Compound; Symmetry; System; lab value; Functional; Remark; Result
Ti2Cd; I4/mmm; -; volume = 18.36 Å³/atom (diffraction); MACE-MPA-0 (machine-learned potential); -; volume 18.3 Å³/atom
rock-salt LiI; -; at 1 GPa; LiI (NaCl structure, Fm-3m) at ambient pressure: band gap = 6.1 eV; PBE; -; computed minimum direct band gap 4.430 eV
TiCoNi2Ge4; Pm; -; -; revPBE; doubtful: it includes the strain energy of another functional's geometry; E_f -0.17 eV/atom
MoVS4; P-6m2; -; -; LDA; -; "DOS within ~0.2 eV of EF 0.520 states/eV per atom; largest single-site spin moment (m_max) 0.010 μB"
Li2Sr2CTe; Pmn21; +1.6% uniaxial strain along [100]; -; GLLB-SC; -; computed minimum direct band gap 1.807 eV
Sc2YN3; C2/m; -; -; SevenNet-0 (machine-learned potential); -; frequency of the lowest Γ-point optical mode (negative values denote imaginary frequencies) 132.6 cm^-1
Sn6Si5C; P3m1; -; -; PET-MAD-S 1.6 (machine-learned potential); -; "elastic stiffness coefficient c11 -429.1 GPa; elastic stiffness coefficient c12 550.8 GPa; elastic stiffness coefficient c13 37.54 GPa; elastic stiffness coefficient c33 132.6 GPa; elastic stiffness coefficient c44 -32.25 GPa"
PbFe2TiO6; R3; -0.5% biaxial strain in the (0001) plane; -; PBEsol; -; ε⊥ (normal to the (0001) plane) 0.506 %
MnZnO2; P3m1; +0.8% uniaxial strain along [1-100]; -; MACE-MPA-0 (machine-learned potential); not the ground state; volume 13.3 Å³/atom
Y2FeAlO6; Fm-3m; -; -; LAK; -; computed E_gap 0.00 eV
Pb2TiTaO6; P4/mmm; +0.5% uniaxial strain along [100]; -; PBE; doubtful; net magnetization 0.07 μ_B/atom
LiMg6GaO8; P4/mmm; -2% uniaxial strain along [110]; -; PBE; -; "a 4.192 Å; cell length c 8.547 Å; mass density 3.876 g/cm³; ⟨dNN⟩ 2.042 Å; d_min(O–first shell) 1.936 Å; largest O–ligand distance in the first coordination shell 2.337 Å"